Calculated properties

SevenNet-0 (machine-learned potential) gives the CuCo(11-20) surface (P-6m2, no. 187) (7.4 Å film) a surface formation energy of 1.9 J/m2.

DFT-PBEsol predicts that the huebnerite WMnO4(0 0 1) surface (10.0 Å film) has an average distance from each atom to its closest neighbor of 1.862 Å, a z_max − z_min of the slab's atomic positions of 9.469 Å and a shortest interatomic distance of 1.779 Å.

DFT-PBEsol gives Si substituting for Al in CoAl (P213) (12.5% Si) a DOS within ~0.4 eV of E_F of 0.875 states/eV per atom.

revTPSS gives a neutral Al vacancy (site 2 of 3) in ordered Sc0.125Ga0.125Al0.75N (C2/m, no. 12) (48-atom cell) (remark: doubtful: the moment doesn't fit the electron count, so bands are partly filled on this k-mesh) a M_tot per cell of 1.335 μ_B and a maximum atom-resolved spin moment of 0.181 μ_B.

DFT (LDA) gives TaAsO5 (P4/nmm, no. 129) an atomic volume of 12 Å³ per atom.

As measured, the (110) surface of ZnS (F-43m) has an ionisation energy of 7.5 eV ((110) face, photoemission). rev-vdW-DF2 predicts that the (110) surface of zinc-blende ZnS (F-43m) (3.8 Å film) has a VBM depth below vacuum of 6.2 eV.

DFT-r2SCAN predicts that Mg2AgAu (P4/mmm) has an atomic volume of 18 Å³ per atom.

PBE+D3(BJ) gives the ordered GaAs0.6Sb0.4(0 1 0) surface (Cm, no. 8) (6.3 Å film) a VBM depth below vacuum of 4.8 eV.

DFT-PBEsol predicts that a slab cut parallel to the (0001) plane of Si3N4 (about 7 Å thick, with Sb for the outermost N) has an average distance from each atom to its closest neighbor of 1.796 Å, a thickness d from the bottommost to the topmost atom of 8.563 Å and a distance from a substituted site to the nearest host atom in the film of 2.912 Å.

DFT-HSE06 gives ordered WS0.5Se1.5 (P3m1, no. 156) a calculated maximum bandgap in the neighbourhood of the Fermi energy of 1.356 eV and a calculated HOMO-LUMO gap of 1.356 eV.

DFT-PBEsol gives Ti substituting for Nb (next to 3 C and 3 N) in Nb5C2N3 (P-6m2) (5% Ti) a lattice parameter a of 2.970 Å, a lattice parameter c of 14.21 Å, an average nearest-neighbor distance at the 6-coordinate dopant site of 2.221 Å and a ΔV_atom/V_atom of -0.420 %.

MS2 gives the ordered LiCl0.5Br0.5(11-20) surface (P3m1, no. 156) (16.0 Å film) a conduction band minimum below the vacuum level of 1.5 eV.

WC predicts that a neutral Ge vacancy in beta-Ge3N4 (28-atom cell, N-rich) (remark: doubtful: it includes the strain energy of another functional's geometry) has an energy of formation of 8.1 eV.

PET-MAD-S 1.6+D3(BJ) (machine-learned potential) gives the (100) surface of Sc2InN3 (P21/m) (16.6 Å film) a surface formation energy of 3.0 J/m2.

DFT-PBEsol gives a Hg-for-In substitution in SnIn2Ag9 (P-3m1, no. 164) (25% Hg) a lattice parameter a of 5.890 Å, a lattice parameter c of 7.136 Å, an average nearest-neighbor distance at the 12-coordinate dopant site of 2.934 Å and a ΔV_atom/V_atom of -0.111 %.

WC gives a neutral Hf-on-Ti antisite in HfTiSi4 (P21/m) (24-atom cell) a DOS within ~0.4 eV of E_F of 0.253 states/eV per atom.

PBEsol+D3(BJ) predicts that a Cd-for-In substitution (next to 1 In and 3 S) in ordered In0.75Ga0.25Se0.5S0.5 (P3m1, no. 156) (1 in 12) (remark: doubtful: the moment doesn't fit the electron count, so bands are partly filled on this k-mesh) has a M_tot per cell of 0.548 μ_B and a maximum atom-resolved spin moment of 0.022 μ_B.

AM05 gives the (010) surface of GaAl2As2P (Cm) (6.0 Å film) (remark: doubtful: it includes the strain energy of another functional's geometry) a surface formation energy of 0.8 J/m2.

PBE+D3 predicts that an atomically thin sheet of alpha-SnO (2 layers) has a cleaving energy of 0.4 J/m2.

WC predicts that the diamond cubic Sn(1 1 0) surface (4.7 Å film, hydrogen-capped) has a VBM depth below vacuum of 4.9 eV.

SevenNet-l3i5 (machine-learned potential) predicts that ordered CdTe0.25Se0.5S0.25 (P-42m, no. 111) has a polycrystalline transverse sound velocity of 1.610 km s⁻¹ and a Debye temperature from elastic wave velocities of 172.9 K.

DFT-PBEsol predicts that Cu3Co (Pm-3m, no. 221) has a net magnetic moment μ of 0.3 μ_B/atom.

DFT-PBEsol predicts that the (001) surface of FeSe2 (Pa-3) (8.6 Å film) (remark: doubtful) has a conduction band minimum below the vacuum level of 4.5 eV.

DFT-PBE predicts that the SnCoSc(1 1 0) surface (Fmmm, no. 69) (4.6 Å film) has a DOS within ~0.2 eV of E_F of 0.806 states/eV per atom.

DFT-r2SCAN gives a neutral O vacancy (6-fold site) in orthorhombic CuSrO2 (32-atom cell, from the pure elements) (remark: doubtful: it includes the strain energy of another functional's geometry) an energy of formation of 4.3 eV.

PBE+D3 predicts that Al4As2S3 (P-6m2, no. 187) has an atomic volume of 20 Å³ per atom.

As measured, bulk BiSb3Te6 (alloy, R-3m) has a band gap of 0.17 eV (FTIR absorption edge). PBE+D3(BJ) predicts that a sheet of BiSb3Te6 (Pm) (2 layers) has a calculated minimum direct band gap of 0.454 eV.

DFT-PBEsol gives BSb (F-43m) a lattice parameter a of 5.233 Å.

PW91 predicts that Pb8SeS3Te4 (R-3m) has a calculated band gap of 0.5 eV.

rVV10 gives an As-for-P substitution in MoP (P3m1, no. 156) (1 in 18) a DOS within ~0.4 eV of E_F of 0.392 states/eV per atom.

revPBE predicts that ordered Cs2Te0.5Se2.5 (Cm, no. 8) has a directionally averaged hole effective mass (harmonic mean) of 2.476 mₑ.

DFT-PBEsol predicts that a Sn-for-Pb substitution in Pb2PtLi6 (P-62m, no. 189) (1 in 6) (remark: doubtful: the cells may differ in a second way, such as a distortion that only some of them made, so their differences needn't come from the stated change) has an average nearest-neighbor distance at the 11-coordinate dopant site of 2.922 Å.